formula & symmetry & system & method & remark & result & expt. \\
\hline
Ba4S3O & Pm-3m & - & LDA & - & bulk modulus B 54 GPa & - \\
sylvite (KCl) & - & - & PBE & - & G_Hill 9.26 GPa; polycrystalline Young's modulus (Hill) 23.40 GPa; elastic stiffness c11 36.76 GPa; elastic stiffness c12 6.34 GPa; elastic stiffness c44 6.56 GPa; highest Γ-point phonon frequency of the simulation cell 137.7 cm-1 & shear modulus = 9.4 GPa (295 K, Voigt-Reuss-Hill average of measured elastic constants), Young's modulus = 24 GPa (single crystal, 298 K, forged), C11 = 39.8 GPa (rock-salt, single crystal, 293 K), C12 = 6.6 GPa (rocksalt), C44 = 6.2 GPa (rock-salt, single crystal, 293 K) \\
Cd2MgS2Se & I-4m2 & - & PBEsol & - & cell volume per atom 25 Å³ per atom & - \\
TiSiC2 & P3m1 & - & PET-OMAD-S (machine-learned potential) & - & minimum optical phonon frequency ω_min at the Γ point (imaginary modes negative) 192.5 cm-1 & - \\
Be & P63/mmc & - & PBEsol & - & phonon-limited electrical resistivity ρc at 300 K 4.238 micro-ohm cm; electron-phonon coupling parameter 0.166 & resistivity = 3.58 μΩ cm (single crystal, along c, at normal temperature), electron–phonon coupling constant = 0.24 (recommended thermodynamic lambda) \\
zinc-blende BeTe & - & (001) biaxial strain, ε = -1.6% & GW (G0W0@PBE) & - & theoretical Eg (direct) 4.554 eV & unstrained BeTe (zinc blende, F-43m): smallest direct gap = 4.1 eV (300 K, optical reflection) \\
WTaCSi & Pmm2 & - & PBEsol & - & minimum optical phonon frequency ω_min at the Γ point (imaginary modes negative) 97.44 cm-1 & - \\
A15 Nb3Sb & - & - & PBE & doubtful & near-Fermi-level density of states (DOS, window half-width ≈ 0.2 eV) 0.487 states/eV per atom & - \\
calcite-type MgCO3 & - & under biaxial strain of +1% in the (0001) plane, other dimensions fixed & TPSS & - & direction-averaged hole mass mh (harmonic mean) 3.408 m₀; strain-induced change in total energy 1.445 meV atom⁻¹; mean in-plane normal stress in the tension-positive convention 3.056 GPa & - \\
InAuPdCu & P3m1 & on the lattice of InAuPdSn & PBE & - & theoretical band gap Eg 0.0 eV & - \\
CdTe & Cmc21 & - & HSE06@PBE & - & theoretical band gap Eg 1.5 eV & CdTe (phase not stated): band gap = 1.44 eV (298 K, one of two polymorphs) \\
NaTlS2 & R-3m & - & PBEsol & - & me* 0.39 m₀ & - \\